ReMo2S5Se, nanosheet, +1.6% in-plane biaxial strain by LDA (remark: doubtful) → electronic DOS in a window of about ±0.2 eV centered on the Fermi energy 0.333 states/eV per atom
FeCo2Pd (space group P4/mmm) by PET-OMat-S (machine-learned potential) → bulk modulus B0 169 GPa
Hg6SSe5 (space group P3m1) by PBEsol → mean atomic volume 28.4 Å^3/atom
Al2ScN3 (space group Cm, #8), at the lattice parameters of GaAl2N3 by GLLB-SC → computed band gap 6.26 eV
HfSnS2Se2 (space group P3m1), at 4 GPa by PBE+D3(BJ) → softest optical mode frequency at q = 0 (negative if unstable) 32.68 cm-1
hcp Cd, +1% (0001) biaxial strain by MACE-MPA-0 (machine-learned potential) → mean atomic volume 22.9 Å^3/atom [measured: unstrained Cd (P63/mmc): volume = 21.59 Å³/atom (diffraction)]
MnYGe2O7 (space group Cmme, #67) by r²SCAN → largest local spin magnetic moment μ_spin 3.730 μB
Ge3Si3P8 (space group Pm, #6) by PET-OMat-S (machine-learned potential) (remark: without LO-TO splitting) → highest optical phonon frequency at Γ 511 cm-1
HfGe2 (space group Cmcm) by PBEsol → mean atomic volume 17.5 Å^3/atom [measured: volume = 18.03 Å³/atom (diffraction)]
Sn3GeS8, nanosheet by PBEsol → valence band maximum below the vacuum level 6.58 eV
Al2MoTi (space group P4/mmm, #123) by PBE → softest optical mode frequency at q = 0 (negative if unstable) 124.3 cm-1
PtIrSi2 (space group Pmn21, #31) by r²SCAN → electronic DOS in a window of about ±0.2 eV centered on the Fermi energy 0.120 states/eV per atom
Mo4SeTe7 (space group Pm, #6) by HSE06@PBE → computed band gap 1.09 eV
ZrSrTe6, nanosheet, +3.6% in-plane biaxial strain by PBEsol → mean nearest-neighbour (NN) spacing 3.104 angstrom, vertical height h between the lowest and highest atoms 8.944 angstrom, minimum first-shell distance around Zr 2.927 angstrom, maximum first-shell Zr–neighbour separation r_max 3.270 angstrom
GaBSb2 (space group P3m1) by LDA → heat of formation 0.31 eV atom⁻¹
Li2TaNbO6 (space group C2) by SevenNet-l3i5 (machine-learned potential) → softest optical mode frequency at q = 0 (negative if unstable) 60.57 cm-1
CrKOF3 (space group Pbam, #55) by PBE+U → heat of formation -2.65 eV atom⁻¹
BaPCl (space group Cc, #9) by PBEsol → mean atomic volume 29.5 Å^3/atom
Al2InNAs2 (space group Imm2, #44) by PET-OMat-S (machine-learned potential) → heat of formation -0.30 eV atom⁻¹
LiAsF6 (space group R-3, #148), +1% (10-10) biaxial strain by CHGNet 0.3.0+D3(BJ) (machine-learned potential) → elastic strain energy 0.368 meV atom⁻¹, direction-averaged in-plane stress σip (positive for tension) 0.522 GPa
SnCaF6 (space group R-3, #148) by LDA → computed band gap 5.54 eV
NiPtFeMn (space group Pmmm, #47), shear strain of +4.5% between the [100] and [010] directions by SCAN → electronic DOS in a window of about ±0.4 eV centered on the Fermi energy 0.617 states/eV per atom, largest local spin magnetic moment μ_spin 3.652 μB
rocksalt VC (space group Fm-3m, #225), under an applied pressure of 20 GPa by LDA → mean atomic volume 8.1 Å^3/atom [measured: VC (Fm-3m) at ambient pressure: volume = 9.14 Å³/atom (diffraction)]
Hf2Ta3C5 (space group R-3m), -2% biaxial strain in the (0001) plane by SevenNet-l3i5 (machine-learned potential) → mean atomic volume 11.5 Å^3/atom